{"formula": "Sn4Pt3PdTi4", "sg": "P-43m", "case": "with the lattice vectors of Ti4PdPt3Ge4", "xc": "DFT-PBEsol", "hole conductivity effective mass (directional harmonic mean) [m_e]": 0.756}
{"formula": "MoWS4", "sg": "Pm", "case": "(001)-plane biaxial strain: -1%", "xc": "PBE+D3(BJ)", "remark": "doubtful", "effective mass of electrons [m_e]": 0.55}
{"formula": "FeSi-type manganese monosilicide", "case": "(001)-plane biaxial strain: +1%", "observed": "unstrained MnSi (P213): saturation moment per atom 0.2 μB (magnetization measurement)", "xc": "DFT (LDA)", "total magnetic moment per atom [μB/atom]": 0.41}
{"formula": "L10 PtNi", "xc": "DFT (LDA)", "atomic volume [Å^3/atom]": 12.5}
{"formula": "Co2PdPtSi4", "sg": "Pm", "case": "[010] axis strained by -3%, remaining dimensions unchanged", "xc": "DFT-PBE", "mean nearest-neighbour (NN) spacing [Å]": 2.308, "shortest Pt nearest-neighbour distance [Å]": 2.421, "maximum distance from Pt to its first-shell neighbors [Å]": 2.891}
{"formula": "SnCdPtCa", "sg": "Amm2", "case": "(010)-plane biaxial strain: +1.5%", "xc": "DFT-PBEsol", "atomic volume [Å^3/atom]": 22.3}
{"formula": "TiZrBa2O6", "sg": "P4mm", "xc": "DFT-PBEsol", "min. optical phonon freq. at Γ (imag. as negative) [cm⁻¹]": 86.93, "average high-frequency dielectric constant": 5.367, "mean long-wavelength refractive index": 2.317, "double refraction (ne − no)": -0.087}
{"formula": "Fe2Pt3Ni3", "sg": "Pmmm", "xc": "DFT (LDA)", "average DOS within approximately ±0.2 eV of the Fermi level [states/eV per atom]": 0.920, "spin polarization P close to the Fermi level [%]": -58.61, "maximum spin magnetic moment on a single atom [μB]": 2.918}
{"formula": "tausonite (strontium titanate)", "case": "-1.5% uniaxial strain parallel to [111]", "observed": "unstrained SrTiO3 (perovskite, Pm-3m): smallest direct gap 3.75 eV (ellipsometry)", "xc": "GW (G0W0@PBE)", "theoretical minimum vertical band gap [eV]": 3.623}
{"formula": "AlTaTi2C2", "sg": "P6_3/mmc", "xc": "DFT-PBEsol", "atomic volume [Å^3/atom]": 12.7}
{"formula": "Ge4SSe3", "sg": "Pmc2_1", "case": "-3% uniaxial strain parallel to [100]", "xc": "rev-vdW-DF2", "unit-cell parameter a [Å]": 7.444, "b [Å]": 4.503, "c [Å]": 10.89, "D_calc [g/cm^3]": 5.091, "mean nearest-neighbour (NN) spacing [Å]": 2.515, "shortest Se nearest-neighbour distance [Å]": 2.568}
{"formula": "Al5AuW2", "sg": "P4/mmm", "case": "(001) biaxial strain, ε∥ = +1.5%, ε⊥ = 0", "xc": "DFT-PBE", "E_strain [meV per atom]": 8.324, "average of the two in-plane principal stresses (tension taken as positive) [GPa]": 5.526}
{"formula": "Al2GaSb3", "sg": "P3m1", "xc": "HSE06@PBE", "theoretical minimum vertical band gap [eV]": 1.134}
{"formula": "Co4WTi", "sg": "Pmma", "xc": "PET-OMat-S (machine-learned potential)", "remark": "without LO-TO splitting", "highest optical phonon frequency at Γ [cm⁻¹]": 382}
{"formula": "tin disulfide", "case": "two-dimensional structure, -1.6% uniaxial strain along the shortest lattice vector", "xc": "WC", "electron affinity (EA) [eV]": 5.25}
{"formula": "SnSi7", "sg": "P3m1", "case": "+2.4% uniaxial strain along [0001]", "xc": "SCAN", "average DOS within approximately ±0.2 eV of the Fermi level [states/eV per atom]": 0.092}
{"formula": "Hg2NF", "sg": "R3m", "xc": "DFT-PBE", "atomic volume [Å^3/atom]": 20.3}
{"formula": "zirconium germanate", "sg": "P4/mmm", "observed": "ZrGeO4 (I41/a): highest zone-centre phonon 802 cm⁻¹ (powder, Raman spectroscopy)", "xc": "SevenNet-l3i5 (machine-learned potential)", "remark": "without LO-TO splitting", "highest optical phonon frequency at Γ [cm⁻¹]": 656}
{"formula": "Pt2SnS2Te3Se", "case": "two-dimensional structure, -2.4% uniaxial strain along the shortest lattice vector", "xc": "DFT-r2SCAN", "remark": "doubtful", "electron affinity (EA) [eV]": 4.22}
{"formula": "MoW", "sg": "Cmmm", "xc": "PET-MAD-S 1.6 (machine-learned potential)", "atomic volume [Å^3/atom]": 15.9}
{"formula": "NbCo6Ge3Si3", "sg": "P6mm", "case": "+3% shear strain between [0001] and [1-100]", "xc": "DFT-PBE", "average DOS within approximately ±0.4 eV of the Fermi level [states/eV per atom]": 0.665}
{"formula": "Lu2CuNaO4", "sg": "I-4m2", "xc": "MACE-MPA-0 (machine-learned potential)", "remark": "without LO-TO splitting", "highest optical phonon frequency at Γ [cm⁻¹]": 438}
{"formula": "AuSbV2O7", "sg": "C2", "case": "(001)-plane biaxial strain: +3%", "xc": "LDA+U", "remark": "doubtful", "effective mass of electrons [m_e]": 1.98}
{"formula": "Sn6Ni2Co", "sg": "I4/mmm", "case": "(001)-plane biaxial strain: -2.4%", "xc": "WC", "average DOS within approximately ±0.2 eV of the Fermi level [states/eV per atom]": 0.367, "E_strain [meV per atom]": 13.46, "average of the two in-plane principal stresses (tension taken as positive) [GPa]": -4.672}